Simulation summary

crystal  space group  system  functional  remark  calculated band gap [eV]  expt.
CaF2  P42/mnm  +3.6% biaxial strain in the (001) plane  HSE06@PBE  -  8.8  unstrained CaF2 (Fm-3m): optical gap = 11.11 eV (single crystal, synchrotron normal-incidence reflectance)
SnSi<sub>4</sub>C<sub>3</sub>Ge<sub>2</sub>  R3m  -  GFN1-xTB (tight binding)  -  0.0  -
rhombohedral GeTe  -  -  GGA-PBE  -  0.4  band gap = 0.6 eV (distorted rock salt)
Ti<sub>2</sub>AlCuO<sub>6</sub>  R3  [1-100] axis strained uniaxially by -1%  HSE  -  2.2  -
Ga<sub>3</sub>Mn<sub>5</sub>  P6<sub>3</sub>/mcm  -  GGA-PBE  -  0.0  -
Al<sub>6</sub>P<sub>2</sub>As<sub>3</sub>Sb  Cm  uniaxially strained by +1.6% along [001], zero transverse strain  HSE  -  2.1  -
AlGaInAs<sub>3</sub>  Imm2  -  GW (G0W0 from PBE)  -  1.0  -
Co4SiGe3  Cm  -  GGA-PBE  -  0.0  -
BiSbSeTe<sub>2</sub>  -  atomically thin sheet  GLLB-SC  -  1.3  -
GeF<sub>2</sub>  P2<sub>1</sub>2<sub>1</sub>2<sub>1</sub>  -  HSE06@PBE  -  5.2  -
NbVCN  R3m  -  WC  -  0.0  -
VGaSr<sub>2</sub>O<sub>6</sub>  P4/mmm  -  r²SCAN  -  0.0  -
ZnCdMg<sub>4</sub>As<sub>4</sub>  Pm  -0.5% (100) biaxial strain  GGA-PBEsol  doubtful: the k-points may have missed a band edge, or a crossing of bands  0.5  -
In<sub>2</sub>YLaO<sub>6</sub>  P3m1  -  GGA-PBEsol  -  1.5  -
Be<sub>2</sub>C  Fm-3m  -  HSE  -  1.9  -
HfO<sub>2</sub>  P4<sub>2</sub>/mnm  in the TiO<sub>2</sub> lattice  GW (G0W0 from PBE)  -  6.0  unstrained HfO2 (monoclinic, P21/c): band gap = 5.7 eV
Cd2SeTe  R3m  -  r²SCAN  -  0.6  -
ordered In<sub>0.75</sub>Al<sub>0.25</sub>N  P-43m  in the Ga<sub>3</sub>AlN<sub>4</sub> lattice  GW (G0W0 from PBE)  -  2.3  -
LiF  Fm-3m  [001] axis strained uniaxially by -0.8%  LDA  -  9.7  unstrained LiF (Fm-3m): band gap = 13.6 eV (direct, at zone centre)
hexagonal CdTe  -  -2% (11-20) biaxial strain  GGA-PBEsol  -  0.7  CdTe (hexagonal, P63mc): optical gap = 1.41 eV (SILAR-grown polycrystalline film, 272 nm thick, grain size about 22 nm)
FeMn  P4/nmm  +1.5% (001) biaxial strain  LDA  -  0.0  -
Pt<sub>4</sub>ZrSr  F-43m  -  r²SCAN  -  0.0  -
Ru<sub>2</sub>Sc<sub>2</sub>GeSi  Pmn2<sub>1</sub>  -  GGA-PBE  -  0.0  -
moissanite-6H (SiC)  -  -  HSE  -  3.0  band gap = 2.86 eV (6H, 300 K)